According to GGA-PBEsol, Pb4S3Te (R-3m, #166) (remark: doubtful) has an average electron effective mass of 0.12 m_0.

According to PBE+D3(BJ), BiSbSeTe2 (Cm, #8) (under biaxial strain of -3% in the (001) plane) has a calculated VBM–CBM gap of 0.00 eV.

At the GGA-PBE level, B2 caesium hydride shows a calculated VBM–CBM gap of 2.57 eV. Measurements on CsH (Fm-3m) find a band gap of 4.4 eV (at zero pressure).

At the PBE+U level, AgCuCr3O7 (Fmmm, #69) shows a lattice constant a of 5.736 Å, a length of lattice vector b of 11.21 Å and a length of lattice vector c of 16.50 Å.

At the WC level, L10 PtNi (P4/mmm) shows a volume of 12.9 Å³/atom.

At the PBE+D3(BJ) level, SbTaS4 (Cm) (at 4.5 GPa) shows a D(E) averaged from about 0.2 eV below to about 0.2 eV above EF of 0.260 states/eV per atom.

At the PET-OMat-S (machine-learned potential) level, spinel CdCr2S4 (Fd-3m) (-1% biaxial strain in the (001) plane) shows an elastic strain energy of 1.064 meV per atom and a mean biaxial stress (tension positive) of -0.914 GPa.

At the PET-OMAD-S+D3(BJ) (machine-learned potential) level, HfSSe (P3m1, #156) (under uniaxial strain of +2% in the [11-20] direction) shows a lowest Γ-point phonon frequency excluding acoustic modes (imaginary reported as negative) of 112.2 cm^-1.

According to SCAN, FeCo2Ni (P2/m, #10) has a D(E) averaged from about 0.2 eV below to about 0.2 eV above EF of 0.695 states/eV per atom, an average electron speed at the Fermi level of 3.662 10⁵ m/s, an electron spin polarization in an energy window around EF of -61.24 % and a largest local magnetic moment (spin contribution) of 2.839 μB.

At the PBE+D3(BJ) level, Bi2Sb2SeTe5 (Cm, #8) shows a volume of 31.8 Å³/atom.

According to GGA-PBE, Ti8CN3 (P2/m, #10) has a D(E) averaged from about 0.4 eV below to about 0.4 eV above EF of 0.550 states/eV per atom.

According to r²SCAN, a 2D slab of WSTe (-1% in-plane biaxial strain) (remark: doubtful) has an IP of 4.46 eV.

According to GGA-PBE, Zr2PtZn (P4mm, #99) has a mass per unit volume of 9.720 g cm⁻³, an avg. NN distance rNN of 2.828 Å, a lattice constant a of 3.402 Å, a length of lattice vector c of 6.538 Å and an average nearest-neighbor distance at the 14-coordinate Zr site of 3.154 Å.

At the GGA-PBEsol level, KAgCl2 (P4/mmm) shows a volume of 24.3 Å³/atom.

At the MACE-MPA-0+D3(BJ) (machine-learned potential) level, In4TeSeS2 (P3m1, #156) (remark: without LO-TO splitting) shows a top zone-centre optical mode of 286 cm^-1.

According to GGA-PBE, Ru4GeSi3 (R3, #146) (under uniaxial strain of +1.5% in the [0001] direction) has a ⟨ε⊥⟩ of -0.344 %.

At the LDA level, CrN (I4/mmm) (-3% biaxial strain in the (001) plane) shows a magnetic moment per atom of 0.00 μB per atom.

At the GGA-PBEsol level, RuSi2 (Fm-3m, #225) shows a volume of 15.0 Å³/atom.

According to GGA-PBEsol, ZrGeO4 (zirconium orthogermanate) (P2_1/c, #14) has a volume of 11.0 Å³/atom. Experiment gives ZrGeO4 (I41/a) a volume of 10.41 Å³/atom (diffraction).

At the r²SCAN level, SrCaTi2O6 (Cmmm) (+2% biaxial strain in the (001) plane) shows a lattice constant a of 7.813 Å, a length of lattice vector b of 7.902 Å, a length of lattice vector c of 3.859 Å, a mass per unit volume of 4.453 g cm⁻³, an avg. NN distance rNN of 2.080 Å and a shortest O nearest-neighbour distance of 1.929 Å.

According to LDA, FeNiB2 (Pmn2_1, #31) (under uniaxial strain of +1.5% in the [100] direction, other dimensions fixed) has a calculated VBM–CBM gap of 0.00 eV.

At the HSE06@PBE level, Ca4P2O (I4/mmm) (+1.12% shear strain between [001] and [110]) shows a calculated minimum direct band gap of 2.480 eV.

At the TPSS level, Mn6InGaC2 (P4/mmm, #123) (under biaxial strain of +3% in the (001) plane) shows a D(E) averaged from about 0.2 eV below to about 0.2 eV above EF of 0.876 states/eV per atom, an electron spin polarization in an energy window around EF of -29.09 % and a largest local magnetic moment (spin contribution) of 2.552 μB.

According to r²SCAN, NbWMoSi6 (Fmm2, #42) has a calculated VBM–CBM gap of 0.00 eV.

At the LDA level, Mg3ZnO4 (R-3m) shows a ΔE (vs. P3m1 phase) of -88.32 meV per atom.

At the HSE level, trigonal Se (P3221) (at 1 GPa) shows a calculated VBM–CBM gap of 0.95 eV. When Se (grey (trigonal), P3121) at ambient pressure is measured, the band gap is 1.8 eV.

At the GLLB-SC level, cubic K2SnBr6 (Fm-3m) (at 2 GPa) shows an average electron effective mass of 0.30 m_0.

At the PBE+U level, CoNiV4O12 (C2, #5) shows a volume of 14.0 Å³/atom.

At the HSE06@PBE level, Ca2AlBiO6 (Fm-3m, #225) (at 6 GPa) shows a calculated VBM–CBM gap of 2.80 eV.

At the GGA-PBE level, PtNi3Ge2Si2 (Pm) (remark: doubtful: it includes the strain energy of another functional's geometry) shows a formation energy per atom of -0.41 eV/atom.

At the PBE+D3(BJ) level, B1 magnesium telluride (initial structure: rock salt) shows a formation energy per atom of -0.84 eV/atom. When MgTe (wurtzite (B4), P63mc) is measured, the formation enthalpy is -208 kJ/mol (298 K).

At the GGA-PBE level, Pd2Si (dipalladium silicide) (P6_3/mmc, #194) shows a formation energy per atom of -0.50 eV/atom. When Pd2Si (P-62m) is measured, the formation enthalpy is -240 kJ/mol (298 K).